RbCu5S3 (rubidium copper sulfide) in P1, nonmagnetic calculation by r²SCAN → volume 18.4 Å³/atom
chalcopyrite CuInSe2 in I-42d by r2SCAN+rVV10 → formation energy -0.54 eV/atom [measured: formation enthalpy -200 kJ/mol]
Ba(OH)Br in Pnma by DD-r2SCANH with spin-orbit coupling → calculated band gap 7.26 eV
Cd solute in Ag at T = 400 °C by PBEsol barriers and modes in the five-frequency model → log10 of the solute's D in cm²/s -14.61
OsPS in P21/c, (100) surface by r²SCAN → surface energy 1.31 J/m2
BaIr2 in Fd-3m, (210) surface by GGA-PBE → surface energy 0.72 J/m2
Ca2GeB2O7 in P-421m by r²SCAN → volume 10.5 Å³/atom
Mg2PtO4 (magnesium platinum oxide) in Cmmm by r²SCAN → volume 11.1 Å³/atom
NaF in P63/mmc by r²SCAN → volume 12.2 Å³/atom [measured: NaF (Fm-3m): volume 12.49 Å³/atom (341 K, diffraction)]
intermetallic Li2PbSn in Fm-3m by GGA-PBE → density 6.50 g/cm³, energy above competing phases 5 meV/atom, cohesive energy 2.63 eV/atom, states at Fermi level 0.22 per eV per atom
Si, doped with 10^20.12 cm⁻³ Ga, grown at 1200 °C by VASP (PBEsol with hybrid band edges) → log10 of the holes per cm³ 20.12, acceptor level 0.0431 eV, log10 of the solubility per cm³ 20.04, supersaturation 0.0456 eV
AlGa3P4/SiGe (cation first, ε = −2% in SiGe) by HSE06 with PBE spin-orbit shift and PBE potential alignment (remark: positive if it keeps its carrier in the second material) → valence band offset 1.33 eV, conduction band offset 0.188 eV
NaCl-type LaO by r²SCAN → density 7.54 g/cm³, energy above competing phases 13 meV/atom, cohesive energy 6.44 eV/atom, states at Fermi level 0.52 per eV per atom
CaCuAs in P63/mmc by r2SCAN+rVV10 → formation energy -0.95 eV/atom
HfNiCuSi2 (hafnium nickel copper silicide) in P4/nmm by r²SCAN → magnetic moment 0.00 μB/atom
Cr23C6-type Ni23B6 by r²SCAN → magnetic moment 0.00 μB/atom
SnTaS2 in P63/mmc by r2SCAN+rVV10 → formation energy -0.97 eV/atom
CaPd6Sn in P4/mmm by r²SCAN → density 9.99 g/cm³, energy above competing phases 28 meV/atom, cohesive energy 4.25 eV/atom, states at Fermi level 0.41 per eV per atom
lithium-doped CuI (10^15.1 cm⁻³) codoped with cadmium (10^15 cm⁻³) and grown at T = 200 °C with anion share 0.85 by VASP (PBEsol with hybrid band edges) → log10 of the holes per cm³ 18.79, acceptor level 0.150 eV, log10 of the solubility per cm³ 21.17, supersaturation -0.396 eV
KBF4 in F-43m by r²SCAN → formation energy -3.19 eV/atom [measured: KBF4 (Pnma): formation enthalpy -1881.5 kJ/mol (298 K)]
LuMo2CN2 in P63/mmc by r²SCAN → magnetic moment 0.00 μB/atom
CsRu2Se2 (cesium ruthenium selenide) in I4/mmm by GGA-PBE → formation energy -0.44 eV/atom
SiO2: α-quartz with 1 F and 2 H added, in charge state −1, structure 9722ab by r²SCAN → energy from the start -1.66 eV
PrMnSi (praseodymium manganese silicide) in P4/nmm by r²SCAN → elongation of the equilibrium shape 1, flatness of the equilibrium shape 1.64, share of the equilibrium shape on its main form of face 36 %, mean surface energy of the equilibrium shape 1.08 J/m², sphericity of the equilibrium shape 0.88